DFT results

PBE gives MnGeSeTe in R3m (remark: not the ground state) a ΔH_f of -0.26 eV/atom.
PBEsol gives ordered Hf₀.₇₅Ti₀.₂₅N in Pm3̄m a ΔH_f of -1.87 eV/atom.
r²SCAN predicts that the Cu-Co compound CuCo₂ in P3̄m1 (remark: doubtful: it includes the strain energy of another functional's geometry) has a ΔH_f of 0.07 eV/atom.
SevenNet-0 (machine-learned potential) gives thallium rubidium bismuth iodide (Tl₂RbBiI₆) in Fm3̄m a ΔH_f of -0.73 eV/atom.
LDA gives the Pd-Pt compound PdPt₃ in R3̄m (remark: doubtful: it includes the strain energy of another functional's geometry) a ΔH_f of -0.01 eV/atom.
PBE gives ordered PtPdGe₀.₅Si₁.₅ in Pm (remark: doubtful: it includes the strain energy of another functional's geometry) a ΔH_f of -0.51 eV/atom.
r²SCAN predicts that Ge2Sb2Te5 in Cm has a ΔH_f of -0.04 eV/atom. Experimentally, Ge2Sb2Te5 (layered tetradymite-like, P-3m1) has a formation enthalpy of -96.16 kJ/mol, or -0.1107 eV/atom (298 K, silver-saturated, extrapolated from 455-505 K, EMF of galvanic cells).
PBEsol predicts that ordered SrTi₀.₅Zr₀.₅O₃ in P4/mmm (remark: doubtful: it includes the strain energy of another functional's geometry) has a ΔH_f of -3.28 eV/atom.
MACE-MPA-0 (machine-learned potential) predicts that calcium niobium oxide (CaNb₂O₆) in R3 has a ΔH_f of -2.83 eV/atom. As measured, CaNb2O6 (Pbcn) has a formation enthalpy of -2664 kJ/mol (powder, 298.15 K).
PBEsol predicts that Pb2ZrTiO6 in P4/mmm (started as P4/mmm) (remark: doubtful: it includes the strain energy of another functional's geometry) has a ΔH_f of -2.41 eV/atom.
LDA predicts that the Mn-Fe-Ni compound Mn₃Fe₃Ni₂ in P4mm (remark: doubtful: it includes the strain energy of another functional's geometry) has a ΔH_f of 0.02 eV/atom.
PET-OMAD-S (machine-learned potential) predicts that Al₆P₃As₂Sb in P3m1 has a ΔH_f of -0.41 eV/atom.
PBEsol predicts that AuIn4 in Ccce has a ΔH_f of -0.12 eV/atom.
revPBE predicts that Ta₂Ag₂P₃Cl₃ in Amm2 (remark: doubtful: it includes the strain energy of another functional's geometry) has a ΔH_f of -0.29 eV/atom.
PBE gives aluminum yttrium oxide (AlYO₃) in P3m1 (remark: doubtful: it includes the strain energy of another functional's geometry) a ΔH_f of -2.97 eV/atom. Measurements on AlYO3 (perovskite, Pnma) find a formation enthalpy of -1813.4 kJ/mol (298 K).
r²SCAN predicts that the Mn-Fe-Ni compound MnFeNi₆ in P4/mmm (remark: doubtful: it includes the strain energy of another functional's geometry) has a ΔH_f of -0.18 eV/atom.
PW91 gives cobalt boride (Co₄B₃) in C2/c (remark: doubtful: it includes the strain energy of another functional's geometry) a ΔH_f of -0.28 eV/atom.
PBE gives Ni2Fe3 in Immm a ΔH_f of -0.01 eV/atom.
PBEsol gives SnHfS₂Se₂ in C2 a ΔH_f of -0.65 eV/atom.
PBE gives CuGe₂Pb₃O₆ in P4mm (remark: doubtful: it includes the strain energy of another functional's geometry) a ΔH_f of -0.92 eV/atom.
PBEsol predicts that ordered Zn₀.₅Hg₀.₅Te in P4̄m2 has a ΔH_f of -0.25 eV/atom.
PBEsol predicts that LiNa2CuSe2 in P-6m2 has a ΔH_f of -0.84 eV/atom.
PBE gives palladium platinum silicide (PdPtSi) in P6̄2m a ΔH_f of -0.71 eV/atom.
MACE-MPA-0 (machine-learned potential) predicts that TaSi2 in Fddd has a ΔH_f of -0.47 eV/atom. In the lab, TaSi2 (hexagonal, P6222) shows a formation enthalpy of -119.2 kJ/mol.